crystal  symmetry  case  functional  volume [Å³/atom]  measured
rhombohedral MnTcF₆  No. 148  -  r²SCAN  13.6  -
hexagonal Ti₉N  No. 194  -  r²SCAN  15.8  -
K3Mo6O16  Pmma  -  r²SCAN  11.9  -
orthorhombic LiMnO₂  No. 62  -  r2SCAN+U+rVV10  9.1  LiMnO2 (Pmmn): volume 9.26 Å³/atom (diffraction)
monoclinic Pb(BF₄)₂  No. 5  -  r2SCAN+rVV10  13.6  -
monoclinic FeGaO₃  No. 7  -  r²SCAN  10.4  -
trigonal MnCr₂SbTe₂  No. 164  -  r²SCAN  23.3  -
orthorhombic CsZnSbTeSe₂  No. 36  -  r²SCAN  32.9  -
monoclinic Ag₂P₃  No. 12  -  r²SCAN  19.6  -
Ta4MoC5  I4/m  -  r²SCAN  11.0  -
orthorhombic NaGaTeSe  No. 24  -  HSEsol  29.0  -
tetragonal ZrCu₂Si₂  No. 139  -  r2SCAN+rVV10  14.1  -
triclinic VI₃  No. 2  -  r2SCAN+U+rVV10  35.2  -
Ta3WC3  R3m  -  r²SCAN  12.0  -
orthorhombic YB₃O₆  No. 72  -  PBE  10.0  -
Mo3Ru4Pd  P-6m2  -  r²SCAN  14.4  -
tetragonal NaCuS  No. 129  -  optB88-vdW  16.9  -
WC-type VN  -  -  LDA  8.2  VN (Fm-3m): volume 8.77 Å³/atom (diffraction)
rhombohedral Li₂GeTeO₆  No. 146  -  r²SCAN  9.4  -
monoclinic Tb₅OsIr  No. 9  -  r²SCAN  26.1  -
MgSc₂S₄ thiospinel  -  NSP calculation  PBE  21.9  MgSc2S4 (Fd-3m): volume 21.43 Å³/atom (diffraction)
hexagonal Ta₄Si₃  No. 191  -  r²SCAN  15.2  -
orthorhombic Cr₃FeB₂  No. 43  NSP calculation  PBE  9.2  -
orthorhombic KOCN  No. 46  -  r²SCAN  15.9  -
tetragonal KBa₂CuO₃  No. 123  -  PBE  20.8  -
triclinic Si₄(NH₃)NH₄Br₇  No. 1  NSP calculation  r2SCAN+D4  22.9  -
rhombohedral CoS  No. 166  -  r²SCAN  14.3  CoS (P63/mmc): volume 12.66 Å³/atom (diffraction)
tetragonal MnIr₂  No. 123  -  r²SCAN  13.8  -
orthorhombic BiCrO₃  -  -  r2SCAN+U  12.3  BiCrO3 (C2/c): volume 11.77 Å³/atom (50 K, diffraction)
monoclinic FePdOCl₃  No. 11  -  r2SCAN+U+rVV10  19.6  -
hexagonal Ca₆YPt₃  No. 186  -  PBE  29.0  -
tetragonal Ba₂MnSbO₆  No. 139  -  r2SCAN+U+rVV10  13.3  -